First-principles data

We ran PBEsol on W4VN5 (I4/m) and found that its mean atomic volume is 9.9 Å³ per atom.
We ran PBE on ordered In$_{0.25}$Sc$_{0.5}$Ga$_{0.25}$N (I-4m2) and found that its mean atomic volume is 11.5 Å³ per atom.
When SnCu$_{3}$O$_{4}$ (P2/m) (at 1.5 GPa) is calculated with WC, the mean atomic volume is 12.3 Å³ per atom.
When Pb2SiGe3 (P3m1) is calculated with PBE, the mean atomic volume is 30.0 Å³ per atom.
When Fe5Co4Ni (P4/mmm) is calculated with PBEsol, the mean atomic volume is 11.0 Å³ per atom.
Experiment gives unstrained CaBr2 (Pnnm) a volume of 32.74 Å³/atom (diffraction). When CaCl2-type CaBr2 (Pnnm) (-1% uniaxial strain along [010]) is calculated with PBE, the mean atomic volume is 33.6 Å³ per atom.
We ran PBE on rock-salt magnesium selenide (Fm-3m) (-0.75% uniaxial strain along [110]) and found that its mean atomic volume is 20.8 Å³ per atom.
We ran PET-OMat-S (machine-learned potential) on BaPtP (P2$_{1}$3) and found that its mean atomic volume is 24.1 Å³ per atom.
When ordered In$_{1.5}$Al$_{0.5}$O$_{3}$ (R3) (-0.8% biaxial strain in the (0001) plane) is calculated with LDA, the mean atomic volume is 11.2 Å³ per atom.
We ran PBEsol on Ta$_{3}$VS$_{10}$ (P-4) and found that its mean atomic volume is 22.2 Å³ per atom.
When GeSi3 (R3m) is calculated with PBE, the mean atomic volume is 21.2 Å³ per atom.
We ran MACE-MPA-0 (machine-learned potential) on Ti$_{3}$CoSi$_{4}$ (Pm) and found that its mean atomic volume is 13.9 Å³ per atom.
We ran r2SCAN on ordered Sn$_{0.25}$Ge$_{0.75}$Se (C2/m) (-1% biaxial strain in the (001) plane) and found that its mean atomic volume is 23.2 Å³ per atom.
When Ba$_{2}$TiSnO$_{6}$ (P4/mmm) (-1.6% biaxial strain in the (100) plane) is calculated with rigid-ion Morse (force field), the mean atomic volume is 13.2 Å³ per atom.
When TaZr$_{3}$N$_{4}$ (R-3m) is calculated with PET-OMat-S (machine-learned potential), the mean atomic volume is 11.8 Å³ per atom.
When SnSi$_{2}$CGe$_{2}$ (P3m1) is calculated with rev-vdW-DF2, the mean atomic volume is 18.3 Å³ per atom.
When NbCl2Br2 (Cm) is calculated with PBE+D3(BJ), the mean atomic volume is 26.6 Å³ per atom.
When ordered GaP$_{0.5}$Sb$_{0.5}$ (R3m) (at 8 GPa) is calculated with r2SCAN, the mean atomic volume is 22.1 Å³ per atom.
We ran PBEsol on CoNi$_{4}$Si$_{10}$ (Immm) (+1.2% biaxial strain in the (001) plane) and found that its mean atomic volume is 13.0 Å³ per atom.
When HfCo6Ge4Si2 (P-6m2) (-2% biaxial strain in the (11-20) plane) is calculated with PBEsol, the mean atomic volume is 12.0 Å³ per atom.
Experiment gives Pt3Fe (Pm-3m) a volume of 14.42 Å³/atom (diffraction). We ran PBEsol on L12 Pt3Fe (Pm-3m) and found that its mean atomic volume is 14.3 Å³ per atom.
We ran r2SCAN on TiNbGe$_{2}$ (Cmmm) (at 5 GPa) and found that its mean atomic volume is 15.9 Å³ per atom.
When CSi$_{2}$ (P-3m1) is calculated with GFN1-xTB (tight binding), the mean atomic volume is 14.6 Å³ per atom.
We ran vdW-DF-cx on ordered VSnS$_{3.5}$Se$_{0.5}$ (Cm) (spins ferromagnetic) and found that its mean atomic volume is 21.5 Å³ per atom.